DFT results

MgTi5 in P-6m2, under 5 GPa pressure; HSE06 hybrid DFT; volume 17.1 Å³/atom
HfCu4Ga in F-43m; revTPSS; volume 13.4 Å³/atom
Au2CdSnSeTe3 in Cm; PET-OMAD-S (machine-learned potential); volume 31.1 Å³/atom
lead metastannate in R-3; HSEsol+SOC; volume 17.4 Å³/atom; vs measured: PbSnO3 (Fd-3m): volume 15.39 Å³/atom (diffraction)
Si5C in Imm2, under 6 GPa pressure; DFT-LDA; volume 15.3 Å³/atom
ordered Al1.5Ga2.5CO4 in P1; r2SCAN meta-GGA; volume 13.1 Å³/atom
BaCa8P6 in R-3; DFT (PBEsol); volume 27.1 Å³/atom
BaBiAsO6 in P312; DFT-LDA; volume 14.9 Å³/atom